Calculated properties

Q: What does r2SCAN+D4 give for rhombohedral Al4AsGaP4 (space group R3m, rhombohedral)?
A: The static permittivity is 10.

Q: What does MACE-MPA-0 (machine-learned potential) give for monoclinic Al2NbO8Ta (space group Cm, monoclinic) ((010) in-plane biaxial strain of -1%)?
A: The energy relative to the unstrained cell is 2.474 meV/atom and the mean in-plane stress, positive in tension is -3.298 GPa.

Task: estimate the MACE-MPA-0 (machine-learned potential) result for tetragonal HfS8TiZr2 (space group P-4m2, tetragonal).
Answer: volume 20 Å³ per atom

Q: What does DFT-r2SCAN give for tetragonal Mg2PbSr (space group P4/mmm, tetragonal)?
A: The volume is 30 Å³ per atom.

Q: What does DFT (LDA) give for cubic O6PbSr2Zr (space group Fm-3m, cubic)?
A: The volume is 14 Å³ per atom.

Q: What does DFT-PBE give for TiWSi4 (space group Amm2) (remark: doubtful: it includes the strain energy of another functional's geometry)?
A: The energy of formation is -0.2 eV per atom.

Q: What does SevenNet-l3i5 (machine-learned potential) give for CdZn3O4 (space group C2/m)?
A: The shear modulus (Hill average) is 41.12 GPa, the Young's modulus (Hill average) is 112.3 GPa, the Poisson's ratio (Hill average) is 0.366, the longitudinal speed of sound in a polycrystal is 5.287 km/s, the transverse speed of sound in a polycrystal is 2.429 km/s and the elastic Debye temperature is 365.3 K.

Q: What does PET-OMAD-S+D3(BJ) (machine-learned potential) give for monoclinic AlB5N3P3 (space group Cm, monoclinic) (remark: without LO-TO splitting)?
A: The top optical phonon is 1384 cm⁻¹.

Task: estimate the DFT-PBEsol result for monoclinic Cs4S5Ti2 (space group Cm, monoclinic).
Answer: mean distance from the Ti site to its 3 nearest neighbours 2.248 Å

Q: What does rev-vdW-DF2 give for GaBN2 (space group P-62m) (at 2 GPa)?
A: The mean electron mass is 0.35 electron masses.

Task: estimate the DFT (LDA) result for Rh2NiCu (space group Cm).
Answer: density 11.32 g/cm³, mean distance to the nearest neighbour 2.524 Å, lattice constant a 9.395 Å, lattice constant b 2.626 Å, lattice constant c 4.379 Å and β of the conventional cell 117.1 °

Task: estimate the GW (G0W0 from PBE) result for trigonal AlBNP (space group P3m1, trigonal) ((0001) in-plane biaxial strain of -1%).
Answer: calculated smallest direct gap 2.281 eV

Q: What does DFT-PBEsol give for Ti2TaMo3 (space group Cmmm)?
A: The volume is 16 Å³ per atom.

Task: estimate the DFT-PBE result for HgZnSeTe (space group P3m1).
Answer: energy of formation -0.3 eV per atom

Task: estimate the Stillinger-Weber (force field) result for trigonal Cd2SSe (space group P3m1, trigonal).
Answer: shear modulus (Hill average) 35.89 GPa, Young's modulus (Hill average) 89.05 GPa, elastic constant C11 107.1 GPa, elastic constant C12 34.47 GPa, elastic constant C13 30.08 GPa and elastic constant C33 111.5 GPa

Q: What does PBE+D3 give for cubic potassium trifluorozincate (+2% [001] uniaxial strain)?
A: The volume is 14 Å³ per atom.
Experiment gives unstrained KZnF3 (Pm-3m) a volume of 13.29 Å³/atom (diffraction).

Task: estimate the PBE0@PBE result for antifluorite K2ReCl6 (space group Fm-3m).
Answer: calculated band gap 3.3 eV

Q: What does PET-MAD-S 1.6 (machine-learned potential) give for monoclinic GeSi (space group Cm, monoclinic)?
A: The elastic Debye temperature is 415.6 K.

Q: What does optB88-vdW give for orthorhombic Al4AsP3 (space group Amm2, orthorhombic)?
A: The mean electron mass is 0.32 electron masses.

Q: What does SCAN give for tetragonal AlMn2Zn (space group P4/mmm, tetragonal)?
A: The net moment is 1.5 μB per atom.

Q: What does PBE0@PBE give for monoclinic La3O6Y (space group Pm, monoclinic)?
A: The calculated band gap is 6.4 eV.

Task: estimate the DFT (LDA) result for beta-N2SZr2 (-1.5% [1-100] uniaxial strain) (remark: without LO-TO splitting).
Answer: top optical phonon 640 cm⁻¹

Q: What does DFT-PBEsol give for orthorhombic O4SnTe (space group Cmmm, orthorhombic)?
A: The energy of formation is -1.2 eV per atom.

Task: estimate the MACE-MPA-0+D3(BJ) (machine-learned potential) result for trigonal AsIZn2 (space group P3m1, trigonal).
Answer: lowest optical phonon at the zone centre (negative if imaginary) 17.50 cm⁻¹

Q: What does DFT-PBEsol give for a 2D sheet of Bi4S3Te3?
A: The lattice constant a is 4.156 Å, the lattice constant b is 7.123 Å, the mean distance to the nearest neighbour is 2.840 Å and the height between the outermost atoms is 7.780 Å.

Q: What does PBE+D3(BJ) give for hexagonal MoSSe (space group P-6m2, hexagonal)?
A: The density is 6.212 g/cm³, the mean distance to the nearest neighbour is 2.464 Å, the lattice constant a is 3.210 Å, the lattice constant c is 12.40 Å and the mean distance from the Mo site to its 6 nearest neighbours is 2.464 Å.

Task: estimate the DFT-PBE result for cubic Ni (nickel) (space group Im-3m, cubic) (remark: doubtful).
Answer: density of states within about 0.2 eV of the Fermi level 1.641 states/eV per atom

Task: estimate the GFN1-xTB (tight binding) result for rhombohedral AlGa3P4 (space group R3m, rhombohedral).
Answer: volume 22 Å³ per atom

Q: What does DFT-PBE give for orthorhombic GeNiY (space group Pnma, orthorhombic)?
A: The largest spin moment on one atom is 0.000 μB.

Q: What does DFT-PBEsol give for orthorhombic SiO2 (silicon dioxide) (space group Pna21, orthorhombic) (+3.6% [010] uniaxial strain)?
A: The volume is 16 Å³ per atom.
As measured, unstrained SiO2 (P3221) has a volume of 12.58 Å³/atom (298 K, diffraction).

Task: estimate the DFT-PBEsol result for tetragonal Co6MnPt (space group P4/mmm, tetragonal) (+1.5% biaxial strain parallel to (100), zero out-of-plane strain) (remark: doubtful).
Answer: largest spin moment on one atom 2.115 μB

Task: estimate the PBE+D3(BJ) result for TiReS3Te (space group P3m1).
Answer: energy of formation -0.6 eV per atom